{"formula": "Li3VTe4", "sg": "P-43m", "xc": "B1WC", "calculated direct band gap [eV]": 2.142}
{"formula": "SrLaAlO4", "sg": "No. 107", "xc": "evGW0@r2SCAN", "calculated direct band gap [eV]": 5.581}
{"formula": "CsCl-type MgO", "case": "P = 4 GPa", "xc": "HSE06", "calculated direct band gap [eV]": 5.627, "hole effective mass (harmonic mean over directions) [m0]": 1.045, "measured": "MgO (rock-salt, Fm-3m) at ambient pressure: band gap 7.8 eV (approximate)"}
{"formula": "C5H16N2O10P2", "sg": "P-1", "xc": "DD-PBE0", "calculated direct band gap [eV]": 7.650}
{"formula": "Cd3BeSeTe3", "sg": "No. 156", "xc": "PBEsol", "calculated direct band gap [eV]": 0.548}
{"formula": "C4H12I4N2", "sg": "No. 2", "case": "P = 3 GPa", "xc": "mTASK", "calculated direct band gap [eV]": 2.628}
{"formula": "Mg2SiO4", "sg": "P-3m1", "xc": "HSE06", "calculated direct band gap [eV]": 6.633, "50th-percentile optical transition energy [eV]": 14.35, "measured": "Mg2SiO4 (Pnma): optical gap 8.4 eV (optical absorption and reflectivity)"}
{"formula": "LiSbO3", "sg": "No. 167", "xc": "WC", "calculated direct band gap [eV]": 2.348}
{"formula": "C12H10Cl2CdN2O4", "sg": "No. 2", "xc": "DD-RSH-CAM", "calculated direct band gap [eV]": 6.044}
{"formula": "rock salt SnTe", "sg": "No. 225", "case": "[111] axis strained uniaxially by +1%", "xc": "HSE06", "calculated direct band gap [eV]": 0.325, "50th-percentile optical transition energy [eV]": 1.681, "measured": "unstrained SnTe (Fm-3m): band gap 0.3 eV (0 K)"}
{"formula": "BaPd2S4", "sg": "No. 11", "case": "(001)-plane biaxial strain: +0.8%", "xc": "GLLB-SC", "calculated direct band gap [eV]": 1.898}
{"formula": "CsTaAs2O8", "sg": "No. 12", "case": "(010)-plane biaxial strain: -1%", "xc": "GLLB-SC", "calculated direct band gap [eV]": 5.846}
{"formula": "Cs2SnPbSe6", "sg": "No. 1", "case": "(001)-plane biaxial strain: -2%", "xc": "HSE06", "remark": "doubtful: it relaxed to a cell whose proportions differ from the given one's by over 8%", "calculated direct band gap [eV]": 1.445, "hole effective mass (harmonic mean over directions) [m0]": 1.115, "E(ε) − E(0) [meV/atom]": 2.221, "⟨σ∥⟩ (tension positive) [GPa]": -0.424}
{"formula": "TlHBr2", "sg": "I4/mcm", "case": "+3% shear strain between [110] and [001]", "xc": "HSE06", "calculated direct band gap [eV]": 3.455, "hole effective mass (harmonic mean over directions) [m0]": 0.606, "E(ε) − E(0) [meV/atom]": 0.408, "shear stress τ [GPa]": 0.143}
{"formula": "hexagonal diamond Si", "sg": "P63/mmc", "case": "-2.4% biaxial strain in the (11-20) plane", "xc": "HSEsol", "calculated direct band gap [eV]": 1.328, "measured": "Si (Fd-3m): smallest direct gap 3.29 eV (at 300 K, by electroreflectance, on a single crystal)"}
{"formula": "HfZrMo4O16", "sg": "No. 6", "case": "(001)-plane biaxial strain: +0.8%", "xc": "CAM-B3LYP", "calculated direct band gap [eV]": 8.119}
{"formula": "C7H6N4S3", "sg": "No. 2", "xc": "HSE06+D3", "calculated direct band gap [eV]": 2.846}
{"formula": "C4H11NO2Se", "sg": "No. 31", "case": "at the lattice parameters of C4H11NO2S", "xc": "evGW@r2SCAN", "calculated direct band gap [eV]": 8.012}
{"formula": "chalcopyrite MgSiAs2", "case": "(100)-plane biaxial strain: -4.5%", "xc": "HSE06", "calculated direct band gap [eV]": 1.509, "50th-percentile optical transition energy [eV]": 5.181, "E(ε) − E(0) [meV/atom]": 31.99, "⟨σ∥⟩ (tension positive) [GPa]": -5.078, "measured": "unstrained MgSiAs2 (I-42d): band gap 1.83 eV"}
{"formula": "Cd4HgS4Te", "sg": "No. 8", "xc": "r2SCAN0", "calculated direct band gap [eV]": 1.871}
{"formula": "Cd3ZnS3Te", "sg": "P3m1", "case": "at 4 GPa", "xc": "HSE06", "calculated direct band gap [eV]": 0.696}
{"formula": "C6Cl4S6Fe2", "sg": "No. 12", "case": "P = 2 GPa", "xc": "HSE06", "calculated direct band gap [eV]": 3.026}
{"formula": "Mg2HgZn2Se5", "sg": "No. 119", "xc": "HSE06", "calculated direct band gap [eV]": 1.903}
{"formula": "InSiS3", "sg": "No. 162", "case": "+3% uniaxial deformation along [1-100], cell otherwise fixed", "xc": "HSE06+D3", "calculated direct band gap [eV]": 2.869, "E(ε) − E(0) [meV/atom]": 6.961, "longitudinal stress in uniaxial tension (+) or compression (−) [GPa]": 3.333}